Computed values

Sc₂MgPd (#123) by DFT-r2SCAN => average volume per atom 20 A^3/atom
Ba₃TeSe₂ (#164) by r²SCAN+rVV10 => average volume per atom 38 A^3/atom
Ba2Pd3Ga2 (C2/m) by DFT-r2SCAN => average volume per atom 24 A^3/atom
LiYbBO3 (P21/c) by DFT-r2SCAN => average volume per atom 11 A^3/atom
Ba₂AgZn₃ (#69) by DFT-r2SCAN => average volume per atom 29 A^3/atom
Sr₅Ca₄ (#139) by DFT-r2SCAN => average volume per atom 50 A^3/atom
MgTaRhIr (#216) by DFT-r2SCAN => average volume per atom 15 A^3/atom
Cs₃LiPu₂S₆ (#12) by r²SCAN+rVV10 => average volume per atom 29 A^3/atom
TiCo₂Zn (#123) by DFT-r2SCAN => average volume per atom 12 A^3/atom
LiTiF₅ (#71) by DFT-r2SCAN => average volume per atom 13 A^3/atom
La₂PdPt (#38) by DFT-r2SCAN => average volume per atom 25 A^3/atom
osmium diselenide (OsSe₂) (#12) by r²SCAN+rVV10 => average volume per atom 21 A^3/atom [expt.: OsSe2 (Pa-3): volume = 17.52 Å³/atom (diffraction)]
CsSb(SO4)2 (P212121) by DFT-r2SCAN => average volume per atom 16 A^3/atom
Mn4Fe2Ga3 (P-3m1) by DFT-r2SCAN => average volume per atom 14 A^3/atom
ZrTaCo (#70) by DFT-r2SCAN => average volume per atom 17 A^3/atom
potassium tetrachloromanganate(II) (K₂MnCl₄) (#14) by r²SCAN+U+rVV10 => average volume per atom 28 A^3/atom
C12H20Cl2N2O2Pd (P21) by r²SCAN+rVV10 => average volume per atom 10 A^3/atom
RbHPO₃F (#14) by DFT-r2SCAN => average volume per atom 15 A^3/atom [expt.: volume = 15.12 Å³/atom (diffraction)]
C₁₈H₂₄I₂ (#2) by r²SCAN+rVV10 => average volume per atom 9 A^3/atom [expt.: volume = 8.71 Å³/atom (100 K, diffraction)]
Tl₂Pb₃UTe₆ (#12) by r²SCAN+rVV10 => average volume per atom 35 A^3/atom
RuRh₅ (#123) by DFT-r2SCAN => average volume per atom 14 A^3/atom
Ag₅SF₂ (#8) by DFT-r2SCAN => average volume per atom 16 A^3/atom
Na₃MnRh₂S₆ (#12) by DFT-r2SCAN => average volume per atom 18 A^3/atom
KMg₂Cd₂As₃ (#166) by r²SCAN+rVV10 => average volume per atom 25 A^3/atom